- α-CF₄, 0.5 GPa: rVV10 (remark: doubtful: two programs disagree under rVV10) orientationally averaged effective hole mass (harmonic average) 7.150 m0
- WSe2 [P-6m2], at 2 GPa: HSE06+D3 (remark: doubtful) orientationally averaged effective hole mass (harmonic average) 0.950 m0; vs lab value: WSe2 (2H (Bernal-stacked) bilayer, P63/mmc): hole mass = 0.38 m_e (few layers, 2 layers, scanning SET compressibility)
- Ne [Fm-3m]: LDA+SOC (remark: doubtful) orientationally averaged effective hole mass (harmonic average) 5.612 m0
- Os₂Sb₂TeS [P-1], under uniaxial strain of -3.6% in the [010] direction: r2SCAN orientationally averaged effective hole mass (harmonic average) 0.605 m0, strain energy per atom 19.31 meV per atom, tension-positive uniaxial stress -8.334 GPa
- LiZrCoSi [F-43m], in the LiZrIrSi lattice: LDA (VWN) orientationally averaged effective hole mass (harmonic average) 1.311 m0, largest local spin magnetic moment μ_spin 0.000 μ_B
- C₆H₂F₄O₂ [P2₁/c], 0.5 GPa: mBEEF (remark: doubtful) orientationally averaged effective hole mass (harmonic average) 6.041 m0
- BaIn₂O₄ [I4/mmm]: rev-vdW-DF2 orientationally averaged effective hole mass (harmonic average) 1.443 m0, Voigt–Reuss–Hill shear modulus 47.11 GPa, Young's modulus (Voigt–Reuss–Hill average) 123.2 GPa, C11 174.4 GPa, C12 39.43 GPa
- SiP₂O₆F₂ [P-3], ε_biax = +1.5% in the (0001) plane: HLE16 (remark: doubtful) orientationally averaged effective hole mass (harmonic average) 3.260 m0
- Pb₂Zn₂SSe₃ [R3m]: SG4 orientationally averaged effective hole mass (harmonic average) 0.525 m0
- orthorhombic BaTiO₃: WC orientationally averaged effective hole mass (harmonic average) 1.164 m0
- Bi2Si3O9 [P63/m], -1.5% biaxial strain in the (10-10) plane: PBEsol orientationally averaged effective hole mass (harmonic average) 1.723 m0, strain energy per atom 3.088 meV per atom, average in-plane stress (tensile positive) -2.103 GPa
- Ca2Al2S5 [P-3m1]: HLE16 orientationally averaged effective hole mass (harmonic average) 1.058 m0
- C₈H₆BrN₃O₂ [P-1], (001) in-plane biaxial strain of +2.4%, no out-of-plane cell relaxation: r2SCAN+D3(BJ) orientationally averaged effective hole mass (harmonic average) 2.737 m0, strain energy per atom 1.172 meV per atom, average in-plane stress (tensile positive) 0.667 GPa
- YCoZn₄ [F-43m], 10 GPa: PBEsol orientationally averaged effective hole mass (harmonic average) 0.202 m0
- Pb₂Bi₂S₃Po₂ [P-3m1]: rVV10 (remark: doubtful: the gap is so narrow that the bands may be inverted) orientationally averaged effective hole mass (harmonic average) 0.105 m0
- PbCdSe₂ [Pmc2₁]: MN15-L orientationally averaged effective hole mass (harmonic average) 0.617 m0
- CsHgAlCl₆ [P312]: r2SCAN (remark: doubtful) orientationally averaged effective hole mass (harmonic average) 5.453 m0
- Cu₂ZnSiTe₃S [Pc]: r2SCAN orientationally averaged effective hole mass (harmonic average) 0.367 m0
- C₁₈H₈B₂N₄O₄ [P-1], 1 GPa: r2SCAN+D3(BJ) (remark: doubtful) orientationally averaged effective hole mass (harmonic average) 0.998 m0
- Al₂GeSe [I-42d], (001) in-plane biaxial strain of -2.4%, no out-of-plane cell relaxation: MS1 orientationally averaged effective hole mass (harmonic average) 0.509 m0, strain energy per atom 12.66 meV per atom, average in-plane stress (tensile positive) -3.683 GPa
- YInN2 [C2/m]: r2SCAN orientationally averaged effective hole mass (harmonic average) 0.629 m0
- Eu₂CN₂Cl₂ [C2/m]: PBEsol (remark: doubtful) orientationally averaged effective hole mass (harmonic average) 4.931 m0
- Ca₂LuRuO₆ [C2/m]: r2SCAN orientationally averaged effective hole mass (harmonic average) 2.380 m0, largest local spin magnetic moment μ_spin 2.086 μ_B
- SrPbHgO₂Cl₂ [Cm]: HLE17 orientationally averaged effective hole mass (harmonic average) 2.372 m0